Q: What does DFT-PBEsol give for N substituting for O (next to 2 Ga and 2 In) in InGaO3 (R32) (16.7% N)?
A: The net spin moment of the cell is 1 μB and the largest spin moment on one atom is 0.488 μB.

Task: estimate the PET-OMAD-S (machine-learned potential) result for a (100) slab of SnCuO2 (No. 129) (slab thickness = 3.8 Å).
Answer: surface energy 0.41 J/m2

Q: What does DFT-PBEsol give for a (110) slab of MgLuYAl (No. 216) (slab thickness = 7.6 Å)?
A: The work function is 3.84 eV.

Q: What does DFT (LDA) give for a neutral Te-on-Ga antisite in Ge2SbGaTe5 (No. 156) (36 atoms per supercell, pure elements as reference) (remark: doubtful: it includes the strain energy of another functional's geometry)?
A: The formation energy is 0.46 eV.

Q: What does DFT-PBEsol give for In substituting for Si in willemite-II silicon nitride (1 out of 12)?
A: The computed widest gap near the Fermi level is 3.552 eV and the computed gap between filled and empty levels is 0.000 eV.
Experimentally, undoped Si3N4 (amorphous) has a band gap of 5.0 eV (298 K).

Task: estimate the DFT-PBEsol result for Au2P3 (No. 12).
Answer: lattice constant a 5.827 Å, lattice constant b 14.47 Å and lattice constant c 4.664 Å
In the lab, it shows a = 5.863, b = 14.439, c = 4.674 Å (X-ray diffraction, on the paper's own axes).

Q: What does DFT-r2SCAN give for BaSrCd4P4 (No. 2)?
A: The lattice constant a is 4.393 Å, the lattice constant b is 7.604 Å and the lattice constant c is 8.652 Å.

Task: estimate the DFT-PBE result for a neutral Mg-on-Zn antisite in MgZnGe2O6 (No. 26) (40 atoms per supercell).
Answer: computed widest gap near the Fermi level 2.356 eV and computed gap between filled and empty levels 2.356 eV

Q: What does DFT-PBEsol give for a neutral Te-on-Cu antisite in stannite Cu2ZnGeTe4 (-0.5% biaxial epitaxial strain on (001) (ordered-phase indexing), 32-atom simulation cell)?
A: The mean outward shift of the defect site's first shell of neighbours is 0.284 Å and the largest shift of a host atom is 1.585 Å.

Q: What does RPBE give for the (100) surface of WMoSi4 (C2/m) (3.9 Å film) (remark: doubtful: it includes the strain energy of another functional's geometry)?
A: The surface energy is 2.34 J/m2.

Q: What does DFT-PBE give for As substituting for C (site 4 of 6) in TaSiC2 (No. 156) (1 out of 18)?
A: The substitution energy is 0.32 eV.

Q: What does DFT-HSE06 give for a sheet of WSeS (remark: doubtful)?
A: The electron affinity is 3.10 eV.

Task: estimate the DFT-PBEsol result for a (001) slab of titanium monoboride (TiB) (No. 62) (slab thickness = 4.5 Å).
Answer: work function 3.90 eV

Task: estimate the MACE-MPA-0 (machine-learned potential) result for CoWP (No. 62).
Answer: volume 12.0 Å³/atom

Task: estimate the PBE+D3 result for F substituting for O (site 3 of 8) in ordered Sn0.5Si0.5O2 (No. 4) (1 out of 16) (remark: doubtful).
Answer: net spin moment of the cell 0.397 μB and largest spin moment on one atom 0.098 μB

Task: estimate the DFT-r2SCAN result for Cd substituting for In in copper indium diselenide (CuInSe2) (No. 160) (1 out of 7).
Answer: density of states within about 0.4 eV of the Fermi level 0.136 states/eV per atom